DFT results

Compound	Space group	Case	observed	Method	Computed bandgap energy [eV]
Ag5 Br2 F3 (100) surface	C2/m, monoclinic	20.6 Å thick layer	-	LDA	0.00
Ca1 Mo1 O4	P4/nbm, tetragonal	-	Ca1 Mo1 O4 (tetragonal scheelite, I41/a): band gap 3.79 eV (powder, UV-vis diffuse reflectance)	LDA	2.95
Ag2 Ca1 Sn1 (001) surface	Pmmn, orthorhombic	10.6 Å thick layer	-	HISS	0.00
Ru4 Ti5 Zn1 (101) surface	P4/mmm, tetragonal	9.0 Å thick layer	-	r²SCAN	0.00